{"formula": "3R-MoS2", "sg": "R3m", "case": "As substituting for S (site 1 of 2), 3.12% As", "xc": "r2SCAN+D3(BJ)", "calculated widest band gap in the vicinity of the Fermi level [eV]": 0.854, "calculated energy of the lowest unoccupied state relative to the highest occupied state [eV]": 0.000}
{"formula": "Sc6As2S(010)", "sg": "C2/m, monoclinic", "case": "7.4 Å film", "xc": "HSE06 hybrid DFT", "remark": "doubtful: it includes the strain energy of another functional's geometry", "surface energy per unit area [J/m2]": 1.41}
{"formula": "RbYTl2I6", "sg": "R3", "xc": "DFT (PBEsol)", "remark": "doubtful", "electron band mass [mₑ]": 1.83}
{"formula": "CsO4Br(001)", "sg": "I41/amd, tetragonal", "case": "14.8 Å film", "xc": "HSE12s", "calculated direct gap E_g,dir [eV]": 6.320}
{"formula": "intermetallic TiTaSn4", "sg": "I4/mcm, tetragonal", "case": "tantalum-site vanadium, 1 in 4", "xc": "r2SCAN+SOC", "ΔE_sub [eV]": -0.02}
{"formula": "AlB2PAs2", "sg": "Imm2, orthorhombic", "case": "S(As), 1 in 18", "xc": "DFT-LDA", "remark": "doubtful: it includes the strain energy of another functional's geometry", "ΔE_sub [eV]": 0.61}
{"formula": "MgCu2SiSTe3", "sg": "Cm, monoclinic", "case": "Sb(Te) (site 1 of 2), 1 in 12", "xc": "DFT (PBEsol)", "ΔE_sub [eV]": 1.09}
{"formula": "Hf3Pd2NiGaAl2", "case": "(010)-oriented slab, about 12 Å thick ({10-10} on the underlying hexagonal axes)", "xc": "HSE12", "calculated E_gap [eV]": 0.00}
{"formula": "K6O2Se(11-20)", "sg": "P-31m, trigonal", "case": "10.3 Å film", "xc": "r2SCAN meta-GGA", "calculated direct gap E_g,dir [eV]": 1.015}
{"formula": "cubic trihafnium tetranitride", "xc": "DFT-LDA", "calculated widest band gap in the vicinity of the Fermi level [eV]": 0.888, "calculated energy of the lowest unoccupied state relative to the highest occupied state [eV]": 0.888, "measured": "band gap = 1.8 eV (at an unstated temperature, by x-ray absorption and emission)"}
{"formula": "intermetallic Mg4Pt2InAl", "sg": "P-6m2, hexagonal", "xc": "DFT (PBEsol)", "compression modulus [GPa]": 93}
{"formula": "MoCo2Al", "sg": "P4/mmm", "case": "(110) surface, 9.5 Å film", "xc": "PET-OMat-S (machine-learned potential)", "surface energy per unit area [J/m2]": 2.55}
{"formula": "Cd5SSe4", "sg": "I-4", "xc": "r2SCAN meta-GGA", "hole effective mass (harmonic mean over directions) [mₑ]": 0.255}
{"formula": "Ti2NbCo", "sg": "P4/mmm", "xc": "DFT (PBEsol)", "elastic constant C13 [GPa]": 137.2, "elastic constant C33 [GPa]": 183.5, "elastic constant C44 [GPa]": 70.85, "Poisson's ratio (Voigt–Reuss–Hill average)": 0.385, "speed of sound (longitudinal, polycrystalline) [km s⁻¹]": 5.606, "isotropic aggregate V_S [km s⁻¹]": 2.427}
{"formula": "L10 AuCu", "sg": "P4/mmm", "case": "Li substituting for Au, 1 in 16", "xc": "r2SCAN meta-GGA", "electronic density of states near the Fermi level (within about 0.4 eV) [states/eV per atom]": 0.281}
{"formula": "calcium cadmium iodide (Ca2CdI6)", "sg": "P-31m, trigonal", "case": "nanosheet, 4 layers", "xc": "rVV10", "hole effective mass (harmonic mean over directions) [mₑ]": 3.627}
{"formula": "intermetallic BaNi3Ga2(100)", "sg": "P-1, triclinic", "case": "8.2 Å film", "xc": "vdW-DF", "electronic density of states near the Fermi level (within about 0.2 eV) [states/eV per atom]": 0.668}
{"formula": "Zn7Se5Te2", "sg": "R3m, rhombohedral", "case": "P(Se) (site 2 of 5), 1 in 15", "xc": "DFT (PBEsol)", "remark": "doubtful: it relaxed to a cell whose proportions differ from the given one's by over 8%", "ΔE_sub [eV]": 1.48}
{"formula": "scandium iridium indium oxide (Sc2IrInO8)", "sg": "Cmmm, orthorhombic", "xc": "DFT (PBEsol)", "electronic density of states near the Fermi level (within about 0.4 eV) [states/eV per atom]": 0.437}
{"formula": "TaGeSb(100)", "sg": "P4/nmm, tetragonal", "case": "11.1 Å film", "xc": "r2SCAN+SOC", "calculated E_gap [eV]": 0.00}
{"formula": "scandium hafnium phosphide (Sc2HfP2)", "sg": "P4/mbm, tetragonal", "xc": "MACE-MPA-0 (machine-learned potential)", "E_f [eV per atom]": -1.19}
{"formula": "PdCuP2O7", "sg": "C2, monoclinic", "case": "F(O) (site 3 of 4), 1 in 21", "xc": "DFT (PBEsol)", "remark": "not the ground state; doubtful: the average over energy may be far from the value at the Fermi level itself, and can even change the other way", "electronic density of states near the Fermi level (within about 0.4 eV) [states/eV per atom]": 0.180, "degree of spin polarisation around E_F [%]": -69.75}
{"formula": "hafnium tantalum titanium oxide (HfTa2TiO8)", "sg": "Cm, monoclinic", "case": "neutral V(Ta) (site 1 of 2), 36-atom cell, from the pure elements", "xc": "optB88-vdW", "remark": "doubtful: it includes the strain energy of another functional's geometry", "formation energy [eV]": 1.22}
{"formula": "intermetallic PtAuAg2", "sg": "Pmm2, orthorhombic", "xc": "r2SCAN meta-GGA", "electronic density of states near the Fermi level (within about 0.4 eV) [states/eV per atom]": 0.343}
{"formula": "intermetallic NbW5Ga2", "sg": "P-4m2, tetragonal", "xc": "SevenNet-l3i5 (machine-learned potential)", "Hill-averaged shear modulus G_H [GPa]": 69.88, "VRH Young's modulus [GPa]": 191.0, "maximum zone-centre vibrational frequency of the computational cell [1/cm]": 264.2, "mixing energy relative to W3Ga and Nb3Ga in the Pm-3n structure [meV/atom]": -53.88, "Poisson's ratio (Voigt–Reuss–Hill average)": 0.367, "speed of sound (longitudinal, polycrystalline) [km s⁻¹]": 4.726}
{"formula": "titanium tantalum nitride (Ti4TaN4)", "sg": "I4/m, tetragonal", "case": "(100) slab, 6.6 Å film", "xc": "GAM", "electronic density of states near the Fermi level (within about 0.2 eV) [states/eV per atom]": 0.520}
{"formula": "intermetallic ScRhCuAl(110)", "sg": "F-43m, cubic", "case": "13.1 Å film", "xc": "SG4", "electronic density of states near the Fermi level (within about 0.2 eV) [states/eV per atom]": 0.601}
{"formula": "intermetallic Au2Ag", "sg": "Pnma, orthorhombic", "case": "neutral V(Au) (site 2 of 2), 24-atom cell", "xc": "HISS", "electronic density of states near the Fermi level (within about 0.4 eV) [states/eV per atom]": 0.212}
{"formula": "intermetallic Ta6Al7", "case": "(10-11)-oriented slab, about 13 Å thick", "xc": "DFT (PBEsol)", "electronic density of states near the Fermi level (within about 0.2 eV) [states/eV per atom]": 0.641}
{"formula": "CoMnS3", "sg": "P21/m", "case": "(010) surface, 8.2 Å film", "xc": "r2SCAN meta-GGA", "remark": "doubtful", "surface energy per unit area [J/m2]": 0.87}
{"formula": "hafnium arsenide (Hf2As)", "sg": "P31m, trigonal", "xc": "optB88-vdW", "electronic density of states near the Fermi level (within about 0.4 eV) [states/eV per atom]": 0.730}
{"formula": "intermetallic FePt2Ni", "sg": "P4/mmm, tetragonal", "case": "nickel-site vanadium, 1 in 8", "xc": "PET-OMat-S (machine-learned potential)", "ΔE_sub [eV]": -0.92}